Calculated properties

When Ag2ZnGa (I-4m2) is calculated with hybrid DFT (HSE06), the average DOS within approximately ±0.2 eV of the Fermi level is 0.243 states/eV per atom and the mean magnitude of the group velocity on the Fermi surface is 10.22 10⁵ m/s.
We ran BLYP on BaCdCu (P-6m2) and found that its average DOS within approximately ±0.2 eV of the Fermi level is 0.668 states/eV per atom, its mean magnitude of the group velocity on the Fermi surface is 5.494 10⁵ m/s, its G_VRH is 13.37 GPa, its VRH Young's modulus is 35.87 GPa, its elastic constant C11 is 64.02 GPa and its elastic constant C12 is 40.27 GPa.
When the Fe-Ni compound FeNi5 (P-6m2, hexagonal) is calculated with hybrid DFT (HSE06), the average DOS within approximately ±0.2 eV of the Fermi level is 0.336 states/eV per atom, the spin polarisation near the Fermi level is -36.16 % and the largest atomic spin magnetic moment is 3.148 μ_B.
When the Ir-Pt-Cu-Al compound IrPtCu2Al4 (P3m1, trigonal) is calculated with DFT (PBEsol), the average DOS within approximately ±0.2 eV of the Fermi level is 0.290 states/eV per atom, the G_VRH is 48.15 GPa, the VRH Young's modulus is 131.4 GPa, the elastic constant C11 is 240.5 GPa, the elastic constant C12 is 131.9 GPa and the elastic constant C13 is 108.2 GPa.
When Bi2Te3-type In2Te3 (+3% uniaxial strain parallel to [11-20]) is calculated with optB88-vdW (remark: doubtful: the result may owe much to the strain of another method's geometry), the average DOS within approximately ±0.2 eV of the Fermi level is 0.305 states/eV per atom.
We ran DFT (r2SCAN) on Sr2CoAuP2 (strontium cobalt gold phosphide) (P-6m2, hexagonal) and found that its average DOS within approximately ±0.2 eV of the Fermi level is 0.545 states/eV per atom.
When the Sc-Ti-Al compound ScTi2Al4 (I4/mmm, tetragonal) is calculated with DFT (r2SCAN), the average DOS within approximately ±0.2 eV of the Fermi level is 0.838 states/eV per atom.
We ran hybrid DFT (HSE06) on the Ni-Ru compound NiRu2 (P-3m1, trigonal) (with the lattice vectors of NiCu2) and found that its average DOS within approximately ±0.2 eV of the Fermi level is 0.932 states/eV per atom and its mean magnitude of the group velocity on the Fermi surface is 5.338 10⁵ m/s.
We ran PBEsol+SOC on Rh2AuAl (P4/mmm) and found that its average DOS within approximately ±0.2 eV of the Fermi level is 0.956 states/eV per atom.
When BaZn (Cmcm) is calculated with r²SCAN+SOC, the average DOS within approximately ±0.2 eV of the Fermi level is 0.806 states/eV per atom and the mean magnitude of the group velocity on the Fermi surface is 3.250 10⁵ m/s.
We ran DFT (PBEsol) on Zn2Si (zinc silicide) (R-3m, rhombohedral) and found that its average DOS within approximately ±0.2 eV of the Fermi level is 0.304 states/eV per atom, its direction-averaged Drude plasma frequency is 8.021 eV, its intraband plasma frequency ω_p (E ∥ ab) is 8.959 eV, its Drude ħω_p (c-axis component) is 5.701 eV, its direction-averaged resistivity scaling figure of merit (ρ_0λ) is 9.282 10⁻¹⁶ Ω m² and its basal-plane ρλ is 7.639 10⁻¹⁶ Ω m².
Experiment gives Fe3Sn (P63/mmc) an ordered moment of 2.27 μB (single crystal, for Fe, 2 K, SQUID saturation magnetisation per Fe). When D019 Fe3Sn is calculated with SCAN+rVV10, the average DOS within approximately ±0.2 eV of the Fermi level is 0.575 states/eV per atom, the spin polarisation near the Fermi level is -29.81 % and the largest atomic spin magnetic moment is 2.677 μ_B.
We ran DFT (PBEsol) on YGa2Ge2 (yttrium gallium germanide) (P-3m1, trigonal) and found that its average DOS within approximately ±0.2 eV of the Fermi level is 0.270 states/eV per atom, its direction-averaged Drude plasma frequency is 4.995 eV, its intraband plasma frequency ω_p (E ∥ ab) is 5.611 eV, its Drude ħω_p (c-axis component) is 3.445 eV, its direction-averaged resistivity scaling figure of merit (ρ_0λ) is 18.46 10⁻¹⁶ Ω m² and its basal-plane ρλ is 14.86 10⁻¹⁶ Ω m².
We ran DFT (PBEsol) on RhTeS2 (C2/m, monoclinic) (+2.4% isotropic strain within the (001) plane) and found that its average DOS within approximately ±0.2 eV of the Fermi level is 0.338 states/eV per atom, its mean magnitude of the group velocity on the Fermi surface is 5.491 10⁵ m/s, its strain energy per atom is 12.38 meV/atom and its average in-plane stress (tensile positive) is 3.872 GPa.
When ordered Hf0.5Zr1.5P (I4mm, tetragonal) is calculated with AM05, the average DOS within approximately ±0.2 eV of the Fermi level is 0.539 states/eV per atom.
We ran hybrid DFT (HSE06) on the Ta-Hf-Mo-Rh compound TaHfMoRh (P4mm, tetragonal) and found that its average DOS within approximately ±0.2 eV of the Fermi level is 0.358 states/eV per atom.
When AgCuZn2 (I-4m2) is calculated with DFT (PBEsol), the average DOS within approximately ±0.2 eV of the Fermi level is 0.231 states/eV per atom, the mean magnitude of the group velocity on the Fermi surface is 12.16 10⁵ m/s, the G_VRH is 27.31 GPa, the VRH Young's modulus is 76.29 GPa, the elastic constant C11 is 141.9 GPa and the elastic constant C12 is 138.8 GPa.
We ran LAK on La5Te (lanthanum telluride) (P4/mmm, tetragonal) and found that its average DOS within approximately ±0.2 eV of the Fermi level is 1.104 states/eV per atom.
When ThSi2-type YSi2 (+3% isotropic strain within the (110) plane) is calculated with SCAN+rVV10, the average DOS within approximately ±0.2 eV of the Fermi level is 0.341 states/eV per atom, the strain energy per atom is 16.95 meV/atom and the average in-plane stress (tensile positive) is 4.938 GPa.
We ran LAK on TaTiSi4 (tantalum titanium silicide) (Amm2, orthorhombic) and found that its average DOS within approximately ±0.2 eV of the Fermi level is 0.412 states/eV per atom.
We ran DFT (r2SCAN) on Hf2GaC (R-3m) and found that its average DOS within approximately ±0.2 eV of the Fermi level is 0.251 states/eV per atom, its mean magnitude of the group velocity on the Fermi surface is 6.736 10⁵ m/s, its direction-averaged Drude plasma frequency is 4.595 eV, its intraband plasma frequency ω_p (E ∥ ab) is 5.251 eV, its Drude ħω_p (c-axis component) is 2.860 eV and its direction-averaged resistivity scaling figure of merit (ρ_0λ) is 16.87 10⁻¹⁶ Ω m².
When the Ni-Ir compound Ni2Ir (P-6m2, hexagonal) is calculated with DFT (r2SCAN), the average DOS within approximately ±0.2 eV of the Fermi level is 1.313 states/eV per atom, the spin polarisation near the Fermi level is -65.49 % and the largest atomic spin magnetic moment is 0.945 μ_B.
When LaPt3 (Pm-3m) is calculated with DFT (PBEsol), the average DOS within approximately ±0.2 eV of the Fermi level is 0.629 states/eV per atom, the direction-averaged Drude plasma frequency is 5.208 eV and the direction-averaged resistivity scaling figure of merit (ρ_0λ) is 12.36 10⁻¹⁶ Ω m².
When Ca2Ir2GaSi (calcium iridium gallium silicide) (P4mm, tetragonal) is calculated with DFT-LDA, the average DOS within approximately ±0.2 eV of the Fermi level is 0.460 states/eV per atom.